{"compound": "MgZn2N2", "space_group": "P-3m1", "system": "(11-20) surface, 6.6 Å film", "method": "HISS", "calculated band gap [eV]": 2.31}
{"compound": "Zn6MgS7", "space_group": "R3m", "system": "nitrogen-for-sulfur substitution (site 7 of 7), substitution level 1/21", "method": "DFT-r2SCAN", "lattice constant a [Å]": 3.801, "lattice constant c [Å]": 65.43, "mean distance from the doped site to its 4 nearest neighbours [Å]": 1.991, "change in volume per atom [%]": -2.508}
{"compound": "BiMgCa", "system": "(100) thin film, approximately 9 Å thick, indexed in the unit cell of the ordered structure", "method": "DFT-r2SCAN", "density of states within about 0.2 eV of the Fermi level [states/eV per atom]": 0.314}
{"compound": "wurtz-stannite copper zinc silicon sulfide", "system": "bismuth-for-silicon substitution, substitution level 1/4", "method": "DFT-HSE06", "calculated widest gap near the Fermi level [eV]": 1.729, "calculated gap between filled and empty levels [eV]": 0.635, "net spin moment of the cell [μB]": 1, "largest spin moment on one atom [μB]": 0.149, "measured": "undoped Cu2ZnSiS4 (orthorhombic, wurtzite-derived, Pmn21): band gap = 2.94 eV"}
{"compound": "NiIr4W5", "space_group": "P4/mmm", "method": "SevenNet-l3i5 (machine-learned potential)", "formation energy [eV per atom]": -0.19}
{"compound": "W2NCl8", "space_group": "P-1", "method": "r²SCAN+rVV10", "lattice constant a [Å]": 6.228, "lattice constant b [Å]": 6.293, "lattice constant c [Å]": 6.947}
{"compound": "In4NiPd", "space_group": "Fmmm", "system": "neutral nickel self-interstitial, supercell size: 24 atoms", "method": "DFT-r2SCAN", "density of states within about 0.4 eV of the Fermi level [states/eV per atom]": 0.416}
{"compound": "Mg2ZnHg7S6Se4", "space_group": "C2", "method": "DFT-HSE06", "mean distance from Zn to its 4 nearest neighbours [Å]": 2.379, "mean distance from Hg to its 4 nearest neighbours [Å]": 2.598}
{"compound": "(101)-oriented Cu3ScY2 surface", "space_group": "P4/mmm", "system": "6.4 Å thick", "method": "SOGGA", "density of states within about 0.2 eV of the Fermi level [states/eV per atom]": 1.125}
{"compound": "BiBr (bismuth monobromide)", "space_group": "P-1", "system": "tin-for-bismuth substitution (site 1 of 4), substitution level 1/16", "method": "r²SCAN+D3(BJ)", "calculated widest gap near the Fermi level [eV]": 0.320, "calculated gap between filled and empty levels [eV]": 0.297, "measured": "undoped BiBr (C2/m): band gap = 0.22 eV (infrared absorption at room temperature)"}
{"compound": "Ta2O5 (tantala)", "space_group": "Pbam", "system": "neutral oxygen vacancy (site 3 of 3), supercell size: 28 atoms", "method": "LAK", "calculated widest gap near the Fermi level [eV]": 2.181, "calculated gap between filled and empty levels [eV]": 1.683, "measured": "Ta2O5 (phase not stated): band gap = 4.0 eV (n-type)"}
{"compound": "Co6Hf2ZrSi6", "space_group": "C2/m", "system": "neutral Co-on-Si antisite (site 1 of 3), 30-atom cell, from the pure elements", "method": "DFT-HSE06", "remark": "doubtful: it includes the strain energy of another functional's geometry", "formation energy [eV]": 3.23}